{"compound": "F1 K3 Te1", "space_group": "R-3m, no. 166", "method": "DFT-PBEsol", "unit cell dimension a [angstrom]": 7.374, "unit-cell parameter c [angstrom]": 9.029, "ρ [g/cc]": 3.092, "mean distance to the closest neighbouring atom [angstrom]": 2.823, "average distance from F to its 6 nearest neighbors [angstrom]": 2.607}
{"compound": "S2 Se2 Sn1 Ti1", "space_group": "P3m1, no. 156", "system": "bismuth substitutional on tin (Bi(Sn)), substituted fraction x = 1/4", "method": "PBE+D3(BJ)", "unit cell dimension a [angstrom]": 3.620, "unit-cell parameter c [angstrom]": 11.77, "average bond length at the dopant site (6 nearest neighbors) [angstrom]": 2.696, "relative change in mean atomic volume [%]": 1.291}
{"compound": "IGZO", "space_group": "Imma, no. 74", "method": "DFT (r2SCAN)", "unit cell dimension a [angstrom]": 6.029, "lattice constant b [angstrom]": 6.185, "unit-cell parameter c [angstrom]": 8.640}
{"compound": "Cu3 Pt1", "space_group": "Pm-3m, no. 221", "method": "DFT-PBEsol", "unit cell dimension a [angstrom]": 3.668, "observed": "a = 3.68 Å (cP4)"}
{"compound": "ilmenite cadmium metastannate", "space_group": "R-3, no. 148", "method": "DFT-PBEsol", "unit cell dimension a [angstrom]": 5.484, "unit-cell parameter c [angstrom]": 14.95, "ρ [g/cc]": 7.144, "mean distance to the closest neighbouring atom [angstrom]": 2.090, "minimum interatomic distance [angstrom]": 2.058, "observed": "a = 5.453, c = 14.96 Å; CdSnO3 (perovskite type, Pnma): density = 7.615 g/cm³ (X-ray cell volume)"}
{"compound": "rock-salt titanium carbide", "method": "DFT-PBEsol", "unit cell dimension a [angstrom]": 4.298, "ρ [g/cc]": 5.010, "mean distance to the closest neighbouring atom [angstrom]": 2.149, "minimum interatomic distance [angstrom]": 2.149, "observed": "a = 4.315 Å (NaCl type (B1)), density = 4.93 g/cm³ (cubic, 293 K)"}
{"compound": "Mg6CdZnO8", "space_group": "P2/m", "system": "F substituting for O (site 3 of 4), 6.25% F", "method": "DFT (r2SCAN)", "unit cell dimension a [angstrom]": 5.287, "lattice constant b [angstrom]": 3.021, "unit-cell parameter c [angstrom]": 10.22, "average bond length at the dopant site (6 nearest neighbors) [angstrom]": 2.241, "relative change in mean atomic volume [%]": 2.720}
{"compound": "sphalerite zinc telluride", "system": "cadmium substitutional on zinc (Cd(Zn)), substituted fraction x = 1/16", "method": "DFT-PBEsol", "unit cell dimension a [angstrom]": 6.082, "average bond length at the dopant site (4 nearest neighbors) [angstrom]": 2.769, "relative change in mean atomic volume [%]": 1.254}
{"compound": "HgZnS2", "space_group": "P3m1", "system": "Cl substituting for S (site 1 of 6), 1 in 18", "method": "DFT (r2SCAN)", "unit cell dimension a [angstrom]": 3.959, "unit-cell parameter c [angstrom]": 20.23, "average bond length at the dopant site (4 nearest neighbors) [angstrom]": 2.795, "relative change in mean atomic volume [%]": 1.193}
{"compound": "Ge1 Si1", "space_group": "P1, no. 1", "system": "antimony substitutional on germanium (Sb(Ge)) (site 6 of 6), substituted fraction x = 1/24", "method": "DFT (r2SCAN)", "unit cell dimension a [angstrom]": 3.924, "lattice constant b [angstrom]": 6.832, "unit-cell parameter c [angstrom]": 10.41, "average bond length at the dopant site (4 nearest neighbors) [angstrom]": 2.582, "relative change in mean atomic volume [%]": 0.930}
{"compound": "ScFe2", "space_group": "Fd-3m", "system": "Zr substituting for Sc, 1 in 8", "method": "DFT-PBE", "unit cell dimension a [angstrom]": 6.981, "average bond length at the dopant site (16 nearest neighbors) [angstrom]": 2.929, "relative change in mean atomic volume [%]": 0.388}
{"compound": "Li1 Mg1 O4 V1", "space_group": "Cmcm, no. 63", "method": "DFT-PBE", "unit cell dimension a [angstrom]": 5.686, "lattice constant b [angstrom]": 8.660, "unit-cell parameter c [angstrom]": 6.283, "observed": "a = 5.628, b = 8.612, c = 6.238 Å (293 K, diffraction, on the paper's own axes)"}
{"compound": "S5 Se3 Sn4", "space_group": "P3m1, no. 156", "method": "PBE+D3(BJ)", "unit cell dimension a [angstrom]": 7.463, "unit-cell parameter c [angstrom]": 5.890, "ρ [g/cc]": 5.097, "mean distance to the closest neighbouring atom [angstrom]": 2.623, "average layer-to-layer distance [angstrom]": 5.890}
{"compound": "rhombohedral perovskite potassium niobate", "system": "tantalum substitutional on niobium (Ta(Nb)), substituted fraction x = 1/7", "method": "DFT-PBE", "unit cell dimension a [angstrom]": 5.730, "unit-cell parameter c [angstrom]": 7.048, "average bond length at the dopant site (3 nearest neighbors) [angstrom]": 1.921, "relative change in mean atomic volume [%]": -0.347}
{"compound": "Co6 Ti1 W1", "space_group": "P4/mmm, no. 123", "system": "zirconium substitutional on titanium (Zr(Ti)), substituted fraction x = 1/4", "method": "DFT-PBE", "unit cell dimension a [angstrom]": 5.083, "unit-cell parameter c [angstrom]": 3.604, "average bond length at the dopant site (12 nearest neighbors) [angstrom]": 2.603, "relative change in mean atomic volume [%]": 1.473}
{"compound": "Al1 As1 Ga1 N1", "space_group": "P3m1, no. 156", "method": "DFT-PBEsol", "unit cell dimension a [angstrom]": 3.563, "unit-cell parameter c [angstrom]": 5.996, "ρ [g/cc]": 4.675, "mean distance to the closest neighbouring atom [angstrom]": 2.060, "minimum interatomic distance [angstrom]": 1.881}